formula; space group; system; theory; remark; result; expt.
CuSnO2; I4mm; -; MACE-MPA-0 (machine-learned potential); -; elastic constant C44 24.27 GPa; -
TaNbC2; P-6m2; -; MACE-MPA-0 (machine-learned potential); -; "elastic constant C44 108.4 GPa; Poisson's ratio (Hill average) 0.375; longitudinal speed of sound in a polycrystal 6.400 km/s; transverse speed of sound in a polycrystal 2.859 km/s; elastic Debye temperature 407.8 K"; -
BiPd; P63/mmc; -; PBEsol; -; formation energy -0.26 eV/atom; -
hexagonal Co2Ge; -; -; MACE-MPA-0 (machine-learned potential); -; formation energy -0.10 eV/atom; -
AuCrSe2; P-3m1; -; RPBE; -; net magnetic moment 0.77 μB/atom; -
Co7Ni; Pmm2; -1.5% biaxial strain in the (001) plane; MEAM (force field); -; "energy relative to the unstrained cell 5.587 meV/atom; mean in-plane stress, positive in tension -5.517 GPa"; -
Mg2CdCaSe4; Cm; -; PBEsol; -; mean electron effective mass 0.19 m_e; -
RbInZr2O6; I-42m; at 6 GPa; PBE; -; lowest optical phonon at the zone centre (negative if imaginary) -148.6 cm⁻¹; -
MnPSe3; C2/m; on the lattice of MnPS3; rev-vdW-DF2; -; "density of states within about 0.2 eV of the Fermi level 0.543 states/eV per atom; spin polarisation near the Fermi level 22.40 %; largest spin moment on one atom 3.632 μB"; MnPSe3 (R-3): ordered moment = 4.67 μB (for Mn, give or take 0.15, at 15 K, by neutron total scattering, on a powder)
CoZnO3; R-3; +1% uniaxial strain along [0001], other dimensions held; PW91; -; net magnetic moment 0.20 μB/atom; -
LaCuOSe; P4/nmm; -; PBE+D3(BJ); -; volume 17.9 Å³/atom; volume = 18.19 Å³/atom (diffraction)
LuZrNO2; Pmma; -; MACE-MPA-0 (machine-learned potential); without LO-TO splitting; highest zone-center phonon frequency 930 cm-1; -
SnS; P4/nmm; -; rev-vdW-DF2; -; "density 4.978 g/cm³; mean distance to the nearest neighbour 2.741 Å; lattice constant a 4.887 Å; lattice constant c 4.211 Å; mean distance from the S site to its 4 nearest neighbours 2.741 Å"; SnS (orthorhombic, Pnma): density = 5.22 g/cm³ (298 K)
Sc2Ni2N3I3; P-6m2; -; PET-OMat-S (machine-learned potential); without LO-TO splitting; highest zone-center phonon frequency 423 cm-1; -
Pb4SSeTe2; Pm; at 0.5 GPa; PBE; doubtful; mean electron effective mass 0.47 m_e; -
Mg4PCl5; P-62m; -; PET-OMAD-S (machine-learned potential); -; volume 24.1 Å³/atom; -